DFT results

crystal	symmetry	case	method	volume [Å³/atom]	experiment
titanium zirconium carbide (Ti₂ZrC₃)	P-3m1	-	PET-MAD-S 1.6 (machine-learned potential)	11.2	-
L12 LaSn₃	-	-	LDA	25.8	volume 27.17 Å³/atom (diffraction)
Cu	Fm-3m	at 6 GPa	PBE	11.5	Cu (Fm-3m) at ambient pressure: volume 11.50 Å³/atom (diffraction)
intermetallic PtHg₂	P4/mmm	-	PET-OMAD-S (machine-learned potential)	21.7	volume 21.33 Å³/atom (diffraction)
D022 TiAl₃	-	at a pressure of 6 GPa	PBEsol	14.8	-
Al3BN4	P-43m	-	TPSS	9.3	-
CsCl-type MgSc	-	-	PBEsol	22.6	-
anti-CdI2-type Ta₂C	-	at a pressure of 3 GPa	LDA	13.2	Ta2C (P-3m1) at ambient pressure: volume 13.77 Å³/atom (293 K, diffraction)
Li	Im-3m	biaxially strained by -1.5% in the (001) plane	r2SCAN	20.9	unstrained Li (Im-3m): volume 21.61 Å³/atom (293 K, diffraction)
beta-cristobalite SiO₂	I-42d	biaxially strained by -3% in the (110) plane	r2SCAN	14.2	unstrained SiO2 (P3121): volume 12.58 Å³/atom (diffraction)
NiAs-type AuSn	-	-	MACE-MPA-0 (machine-learned potential)	23.8	volume 22.35 Å³/atom (diffraction)
intermetallic NiCuSn₂	P-3m1	-	SevenNet-0 (machine-learned potential)	18.3	-